CdZn4Se3Te2 [No. 44] | DFT-r2SCAN | harmonic average of the effective mass of holes over crystal directions: 0.268 mₑ
DyMn2GeSi [I4mm] | SevenNet-0 (machine-learned potential) | wavenumber of the lowest-lying optical phonon at the Brillouin zone centre (negative if imaginary): 112.8 cm⁻¹
HfTa4Mo [No. 2] | DFT-HSE06 | electronic DOS in a window of about ±0.4 eV centered on the Fermi energy: 0.885 states/eV per atom
Ir2ZnGe [No. 123] | DFT-PBEsol | bulk modulus K: 240 GPa
TaVSiC3 [No. 156] | PET-OMat-S (machine-learned potential) | Voigt–Reuss–Hill shear modulus: 65.89 GPa | aggregate Young's modulus Y (VRH): 177.6 GPa | elastic stiffness c11: 323.8 GPa | elastic stiffness c12: 128.6 GPa | elastic stiffness c13: 129.7 GPa | elastic stiffness c33: 329.3 GPa
InGa2BP4 [No. 160], -0.5% biaxial strain in the (0001) plane | evGW0@r²SCAN | calculated direct band gap: 0.989 eV
PtSSe [No. 12], -1.2% biaxial strain in the (100) plane | rVV10 | calculated VBM–CBM gap: 0.48 eV
akimotoite (MgSiO3) [R-3], +6.75% shear strain between [11-20] and [0001] | DFT-r2SCAN (remark: without LO-TO splitting) | maximum zone-center phonon frequency (no LO-TO splitting): 836 cm⁻¹ [measured: unstrained MgSiO3 (R-3): highest zone-centre phonon = 802 cm⁻¹ (powder, 293 K, Raman spectroscopy)]